First-principles data

1T-NbTe2 (space group P-3m1), +0.75% uniaxial strain along [11-20] | HSE06+D3(BJ) | calculated band-gap energy: 0.0 eV [observed: unstrained NbTe2 (C2/m): band gap = 0 eV (a metal, no gap)]
Ag2ScPd2 intermetallic (space group C2/m) | HSE03 | calculated band-gap energy: 0.0 eV
NaCaLaH6 (space group P3) | HSE | calculated minimum direct band gap: 4.514 eV
Zr2AgAl intermetallic (space group P4/mmm), uniaxial strain ∥ [110]: +0.5% | HSE | min. optical phonon freq. at Γ (imag. as negative): 112.2 cm⁻¹
molybdenum gold carbide (Mo2AuC) (space group R-3m), in the Nb2AuC lattice | r²SCAN | N(E) within ~0.2 eV of E_F: 0.678 states/eV per atom | mean Fermi velocity ⟨v_F⟩: 3.932 10⁵ m/s | direction-averaged Drude plasma frequency: 4.596 eV | basal-plane Drude plasma energy ħω_p: 4.563 eV | Drude plasma energy ħω_p along the c axis: 4.662 eV | direction-averaged resistivity scaling figure of merit (ρ_0λ): 10.44 10⁻¹⁶ Ω m²
Rh3NiAl2 (space group P4/mmm) | MACE-MPA-0 (machine-learned potential) | Γ-point frequency of the computational cell's topmost phonon branch: 324.2 cm⁻¹
LuScTa2O8 (space group I-4m2) | DFT-LDA | conduction-band effective mass: 1.10 mₑ
Bi2O2Te (space group I4/mmm), +0.8% biaxial strain in the (110) plane | MACE-MPA-0 (machine-learned potential) | min. optical phonon freq. at Γ (imag. as negative): 24.65 cm⁻¹
cesium silver fluoride (CsAgF5) (space group C2/m) | GGA-PBEsol | min. optical phonon freq. at Γ (imag. as negative): 38.79 cm⁻¹
Ba2AlAu intermetallic (space group Amm2) | MACE-MPA-0 (machine-learned potential) | heat of formation: -0.4 eV per atom
ZrSn6 (space group Fm-3m) | r²SCAN | calculated band-gap energy: 0.0 eV
CdGeSe2 (space group P4/mmm) | HSE | heat of formation: -0.4 eV per atom